DFT results

Y2GeO5 in C2/c was studied in DFT (r2SCAN), where its crystal density equals 4.86 g/cm3, its energy above the lowest-energy combination of other phases equals -2 meV atom⁻¹ and its energy of cohesion equals 6.47 eV per atom. When Y2GeO5 (phase not stated) is measured, the density is 4.83 g/cm³.
Pb31TeSe32 in C2/m was studied in HSEsol, where its cell volume per atom equals 28.5 A^3/atom.
tetragonal In₂CuAsS₂ in No. 119 was studied in hybrid DFT (HSE06), where its calculated E_gap equals 0.64 eV.
rhombohedral bismuth(III) telluride in No. 166 was studied in r2SCAN+D4, where its rigidity modulus equals 17 GPa and its tensile modulus equals 42 GPa. When it is measured, the shear modulus is 18 GPa (polycrystal, 300 K, resonant ultrasound) and the Young's modulus is 47 GPa (polycrystal, 300 K, resonant ultrasound).
Within DFT (r2SCAN), tetragonal ZrBi₂O₄Se in No. 123 is found to have a bulk modulus of 123 GPa.
tetragonal TiBeZnSr₄BaN₆ in No. 129 was studied in hybrid DFT (HSE06), where its calculated minimum direct energy gap equals 1.58 eV.
a (10-17)-oriented rhombohedral Zn₂Y₃SrSi₂Sb₂ surface in No. 166 was studied in DFT (r2SCAN), where its work function equals 3.49 eV.
Cs2Cu3Au3S4 in Cm was studied in r2SCAN+rVV10, where its crystal density equals 7.40 g/cm3, its energy above the lowest-energy combination of other phases equals 118 meV atom⁻¹ and its energy of cohesion equals 3.61 eV per atom.
Within DFT (r2SCAN), a (010)-oriented orthorhombic AlPdO₄ surface in No. 65 is found to have a work function of 7.21 eV.
trigonal Mo₂HgTe₄ in No. 164 was studied in hybrid DFT (HSE06), where its calculated minimum direct energy gap equals 1.44 eV and its calculated band-gap energy (incl. SOC) equals 1.20 eV.
Within DFT (r2SCAN), tetragonal Al₂NiFe in No. 123 is found to have a crystal density of 5.88 g/cm3, an energy above the lowest-energy combination of other phases of 14 meV atom⁻¹, an energy of cohesion of 4.60 eV per atom and a N(EF) of 0.35 per eV per atom.
Within r2SCAN+rVV10, NaCa(BF4)(SO4) in I-4m2 is found to have a crystal density of 2.91 g/cm3, an energy above the lowest-energy combination of other phases of 41 meV atom⁻¹ and an energy of cohesion of 5.09 eV per atom.
Within DFT (r2SCAN), LiIrO2 in R-3m is found to have a cell volume per atom of 9.8 A^3/atom.
hexagonal CoUGeH₂ in No. 194 was studied in DFT-PBEsol (remark: the magnetic order is undecided), where its net spin moment equals 0.25 μB per atom.
rhombohedral PbSiC₂ in No. 160 was studied in DFT (r2SCAN), where its E_form equals 0.83 eV per atom.
orthorhombic potassium fluoroberyllate in No. 62 was studied in DFT (r2SCAN), where its net spin moment equals 0.00 μB per atom.
alpha-vanadia in No. 59 was studied in r2SCAN+rVV10, where its crystal density equals 3.50 g/cm3 and its energy of cohesion equals 5.94 eV per atom. Measurements on it find a density of 3.4 g/cm³ (α) and a cohesive energy of 5.6292 eV per atom (0 K).
Within DFT (LDA), Y4Hf5N10 in P2/m is found to have a bulk modulus of 208 GPa.
tetragonal Sr₄O₅ in No. 123 was studied in DFT (r2SCAN), where its net spin moment equals 0.00 μB per atom.
Within DFT (r2SCAN), MgWN2 in P63/mmc is found to have a crystal density of 10.13 g/cm3 and an energy of cohesion of 5.89 eV per atom.
A neutral Er vacancy in Er2RhSi3 in P63/mmc was studied in r2SCAN+rVV10 (remark: 4f moments left out), where its change in net spin moment caused by a single vacancy equals 0.00 μB.
Li2Cu2SiTe3Se in Pnma was studied in hybrid DFT (HSE06), where its calculated minimum direct energy gap equals 1.80 eV.
a (0001)-oriented hexagonal Zn₉Ir₂Ru surface in No. 194 was studied in the study of adsorption in HSE06 (starting from r2SCAN's structures), where its C adsorption energy (HSE06) equals 4.23 eV, its CH₃ adsorption energy (HSE06) equals 0.91 eV and its difference in adsorption energy (C minus CH₃) at the HSE06 level equals 3.32 eV.
Within hybrid DFT (HSE06), orthorhombic VP₂O₇ in No. 43 is found to have a calculated E_gap of 4.25 eV.
Within hybrid DFT (HSE06), Mg6CoO7 in R-3 (remark: without LO-TO splitting) is found to have a highest Γ-point phonon frequency of 570 1/cm.
a (110)-oriented cubic BiNa₂RbTe₃ surface in No. 198 was studied in r2SCAN+rVV10, where its specific surface energy equals 0.30 J/m².
Within DFT (r2SCAN), trigonal BaK₂O₂ in No. 164 is found to have a rigidity modulus of 19 GPa and a tensile modulus of 49 GPa.
Within r2SCAN+rVV10, Mg4Se3S in P-43m is found to have a net spin moment of 0.00 μB per atom.
a (11-2)-oriented monoclinic Ta₃Lu₂Ba₆TlO₁₈ surface in No. 12 was studied in DFT (r2SCAN), where its specific surface energy equals 1.23 J/m².
Within r2SCANh, tetragonal Ga₈CuAg₁₅B₈O₃₂ in No. 82 is found to have an E_form of -1.50 eV per atom.
The (112) surface of HoGa2 in Imma was studied in DFT (r2SCAN), where its specific surface energy equals 1.10 J/m².
tetragonal AlSc in No. 75 was studied in DFT (r2SCAN), where its crystal density equals 3.09 g/cm3, its energy above the lowest-energy combination of other phases equals 43 meV atom⁻¹, its energy of cohesion equals 4.24 eV per atom and its N(EF) equals 0.50 per eV per atom.